First-principles data

Formula; Space group; Case; Method; Remark; Result; measured
wurtzite ZnO; P63mc; -2.4% biaxial strain in the (0001) plane; PBE; without LO-TO splitting; ω_max(Γ) 566 cm-1; unstrained ZnO (P63mc): highest zone-centre phonon 551.7 cm⁻¹ (single crystal, 10 K, inelastic neutron scattering)
ZrPbO3; #99; on the lattice of PbTiO3; PBEsol; -; "lowest optical-branch frequency at the BZ center (negative for an imaginary mode) 66.20 cm-1; mean electronic dielectric constant ε∞ 6.663; isotropically averaged refractive index n(λ → ∞) 2.581; ne − no -0.092"; unstrained ZrPbO3 (Pbam): electronic permittivity 4.8, refractive index 2.18 (at 589 nm, middle principal value)
Pb8SSe3Te4; C2/m; -; PBEsol; -; calculated minimum direct energy gap 0.400 eV; -
RuNa2O3; #12; -; MACE-MPA-0 (machine-learned potential); -; ΔHf -1.4 eV/atom; -
LaOBiTe2; #129; -; HSE03; -; calculated minimum direct energy gap 0.855 eV; -
Nb2AgNaO6; #146; -; SevenNet-l3i5 (machine-learned potential); -; "G_VRH 23.69 GPa; VRH Young's modulus 66.09 GPa; elastic stiffness constant C11 169.5 GPa; elastic stiffness constant C12 87.37 GPa; elastic stiffness constant C13 67.76 GPa; elastic stiffness constant C33 159.5 GPa"; -
WHfO4; #7; +1% uniaxial strain along [001]; PET-OMat-S (machine-learned potential); -; cell volume per atom 12 Å3/atom; -
NiAg2Si2O6; #43; -; r2SCAN; -; maximum site-projected spin moment 1.680 Bohr magnetons; -
rock-salt LiCl; Fm-3m; +4.5% biaxial strain in the (110) plane, other dimensions held; PBEsol; -; "lowest optical-branch frequency at the BZ center (negative for an imaginary mode) 109.9 cm-1; mean electronic dielectric constant ε∞ 2.964; isotropically averaged refractive index n(λ → ∞) 1.722"; unstrained LiCl (Fm-3m): electronic permittivity 2.75 (optical), refractive index 1.662 (at 589.3 nm, immersion method)
CdMnSb2S2; #6; -; SevenNet-l3i5 (machine-learned potential); -; ΔHf -0.3 eV/atom; -
SnHg2NiLi4; #160; +1.6% uniaxial strain along [0001], other dimensions held; r2SCAN; -; "electronic density of states near the Fermi level (within about 0.2 eV) 0.327 states/eV per atom; E_strained − E_unstrained 0.982 meV atom⁻¹; tension-positive uniaxial stress 1.454 GPa"; -
K2TaNbO6; Pmm2; -; PBEsol; doubtful; minimum distance from Nb to any other atom 1.926 Å; -
LiNbO3-type ZnGeO3; #161; -; PBE; -; harmonic mean of the directional hole effective masses 2.704 m0; -
SnAlAg2; #187; -; LDA; -; ΔHf 0.0 eV/atom; -
MnPS3; C2/m; -; r2SCAN; -; maximum site-projected spin moment 4.252 Bohr magnetons; ordered moment 4.43 μB (monoclinic layered, antiferromagnetic, for Mn, neutron powder diffraction)
MoW2Si6; #69; -; PBE; doubtful; electronic density of states near the Fermi level (within about 0.2 eV) 0.080 states/eV per atom; -
alpha-quartz SiO2; P3221; +1.6% biaxial strain in the (0001) plane; PET-OMat-S (machine-learned potential); -; "E_strained − E_unstrained 1.895 meV atom⁻¹; average in-plane stress (tensile positive) 1.445 GPa"; -
GaInAl2O6; #187; -; r2SCAN; -; cell volume per atom 11 Å3/atom; -
Ge5C3; #8; +3% biaxial strain in the (001) plane, other dimensions held; PBEsol; -; "electronic density of states near the Fermi level (within about 0.2 eV) 0.124 states/eV per atom; average in-plane stress (tensile positive) 7.214 GPa"; -
B1 AlN; -; -3% biaxial strain in the (001) plane, other dimensions held; PET-MAD-S 1.6+D3(BJ) (machine-learned potential); without LO-TO splitting; ω_max(Γ) 598 cm-1; AlN (F-43m): highest zone-centre phonon 646 cm⁻¹ (film, infrared spectroscopic ellipsometry)
InGaN2; P3m1; -; B3PW91; -; calculated minimum direct energy gap 1.676 eV; In0.5Ga0.5N (alloy, wurtzite, P63mc): band gap 1.75 eV (film, 295 K, optical absorption)
Cu4Sn4AsP3; P-43m; -; MACE-MPA-0 (machine-learned potential); -; ΔHf 0.3 eV/atom; -
NiRu6Mo3; #156; +0.5% uniaxial strain along [1-100]; PET-OMat-S (machine-learned potential); -; cell volume per atom 14 Å3/atom; -
cubic NbKO3; -; -1% biaxial strain in the (001) plane; PBEsol; -; "E_strained − E_unstrained 4.106 meV atom⁻¹; average in-plane stress (tensile positive) -4.944 GPa"; -
TiTa2HfO8; #65; -; HSE06; -; magnetic moment 0.2 μB/atom; -
TaSSe; P63mc; -; PBE+D3(BJ); -; "lattice parameter a 3.361 Å; c lattice constant 12.08 Å; mass density 8.205 g/cc; average nearest-neighbor distance 2.508 Å"; -
HfTe2; P-3m1; -4.5% uniaxial strain along [1-100], other dimensions held; r2SCAN+rVV10; -; lowest optical-branch frequency at the BZ center (negative for an imaginary mode) 98.43 cm-1; -
SnGe3; Cm; -; MACE-MPA-0 (machine-learned potential); -; cell volume per atom 26 Å3/atom; -
GeI2; -; ultrathin sheet; HSE06@PBE; -; calculated band gap 2.8 eV; -
CdZnBe10O12; #1; -; HSE06@PBE; -; calculated band gap 5.0 eV; -
hcp Au; P63/mmc; -; optB88-vdW; -; lowest optical-branch frequency at the BZ center (negative for an imaginary mode) 40.36 cm-1; -
CsCl-type NiZr; -; -; PBEsol; -; cell volume per atom 16 Å3/atom; NiZr (Cmcm): volume 16.65 Å³/atom (diffraction)